Within r2SCAN+U, CrVF4 (space group P2_1/c, No. 14) is found to have a V/N of 12.6 Å³ per atom. La2NiIrO6 (space group P2_1/c, No. 14) was studied in r2SCAN, where its V/N equals 12.4 Å³ per atom. HoCo2Si2 (space group I4/mmm, No. 139) was studied in PBE, where its V/N equals 14.6 Å³ per atom. Within r2SCAN+U, KNiPt3O8 (space group R-3m, No. 166) is found to have a V/N of 16.1 Å³ per atom. Within r2SCAN, CaEu2Cl2F4 (space group I4/mmm, No. 139) is found to have a V/N of 17.3 Å³ per atom. Within r2SCAN, ScNi2As2 (space group I4/mmm, No. 139) is found to have a V/N of 14.9 Å³ per atom. KPt3PbS2 (space group R-3m, No. 166) was studied in PBEsol, where its V/N equals 21.6 Å³ per atom. Zr2AsTe2 (space group R-3m) was studied in r2SCAN+D4, where its V/N equals 26.5 Å³ per atom. SrCa5P4 (space group P2/m) was studied in LAK, where its V/N equals 27.9 Å³ per atom. KCuMn3S4 (space group Cmme, No. 67) was studied in PBE, where its V/N equals 23.1 Å³ per atom. K2ClF (space group R-3m) was studied in r2SCAN+rVV10, where its V/N equals 23.7 Å³ per atom. Cs3W5S10F3 (space group P-1, No. 2) was studied in r2SCAN+rVV10, where its V/N equals 21.1 Å³ per atom. Within r2SCAN+rVV10, KPbBrF2 (space group Cmcm, No. 63) is found to have a V/N of 21.9 Å³ per atom. BaZnOSe (space group P6_3mc, No. 186) was studied in r2SCAN, where its V/N equals 23.0 Å³ per atom. UCoP2 (space group P4/nmm, No. 129) was studied in r2SCAN, where its V/N equals 16.1 Å³ per atom. RbOsO3 (space group Pn-3) was studied in r2SCAN, where its V/N equals 14.2 Å³ per atom. Li4Cu2Se3 (space group C2/m, No. 12) was studied in r2SCANh, where its V/N equals 16.9 Å³ per atom. cubic ZnSe was studied in HSE06, where its V/N equals 23.2 Å³ per atom. Experimentally, it has a volume of 22.76 Å³/atom (diffraction). NaMnF3 (space group R3, No. 146) was studied in r2SCAN, where its V/N equals 13.2 Å³ per atom. Experiment gives NaMnF3 (Pnma) a volume of 12.76 Å³/atom (diffraction). Within r2SCAN, PtSiS (space group P213) is found to have a V/N of 16.3 Å³ per atom. Within r2SCAN, Si (space group P6_122, No. 178) is found to have a V/N of 21.9 Å³ per atom. When Si (Fd-3m) is measured, the volume is 20.02 Å³/atom (298 K, diffraction). Within r2SCAN, SrLuAlO4 (space group I4mm, No. 107) is found to have a V/N of 11.6 Å³ per atom. beta-Co2(OH)3Cl was studied in r2SCAN, where its V/N equals 10.7 Å³ per atom. MnFeIrO6 (space group P4_2nm, No. 102) was studied in r2SCAN, where its V/N equals 10.0 Å³ per atom.